Computed values

With SevenNet-0 (machine-learned potential), we obtain for Fe2Ni3Cu (space group P4/mmm) (biaxially strained by +1.5% in the (110) plane) an atomic volume of 11.5 Å³/atom.
With PET-MAD-S 1.6+D3(BJ) (machine-learned potential), we obtain for In2Al5Sb6As (space group R3m) an atomic volume of 29.6 Å³/atom.
Measurements on SiC (P3m1) at ambient pressure find a volume of 10.34 Å³/atom (diffraction). With MEAM (force field), we obtain for 33R-carborundum (space group R3m) (pressure: 4 GPa) an atomic volume of 10.2 Å³/atom.
With HISS, we obtain for V6WFe (space group Amm2) (biaxially strained by +1% in the (001) plane) an atomic volume of 13.0 Å³/atom.
With rev-vdW-DF2, we obtain for Al2NP (space group R3m) (biaxially strained by -0.8% in the (10-10) plane) an atomic volume of 15.0 Å³/atom.
Calculations on SrCu6F8 (space group R-3) (+1.5% biaxial strain in the (0001) plane) with MACE-MPA-0 (machine-learned potential) yield an atomic volume of 13.2 Å³/atom.
Calculations on sodium metaantimonite (space group C2/c) with PBEsol yield an atomic volume of 15.1 Å³/atom.
Calculations on MgIrAgIn (space group F-43m) with MACE-MPA-0 (machine-learned potential) yield an atomic volume of 17.4 Å³/atom.
Calculations on Au4CuGa (space group Cmmm) with MS-PBEl yield an atomic volume of 15.8 Å³/atom.
Calculations on NaS8 (space group Cm) (pressure: 1.5 GPa) with PET-OMAD-S (machine-learned potential) (remark: doubtful: it relaxed to a cell whose proportions differ from the given one's by over 8%) yield an atomic volume of 22.4 Å³/atom.
With PET-OMAD-S (machine-learned potential), we obtain for NbWB2 (space group P1) (P1 ordered phase, 55% dissimilar pairs) an atomic volume of 10.7 Å³/atom.
Calculations on C2ZnN2S2 (space group C2/m) (at 0.5 GPa) with vdW-DF3-opt2 yield an atomic volume of 16.0 Å³/atom.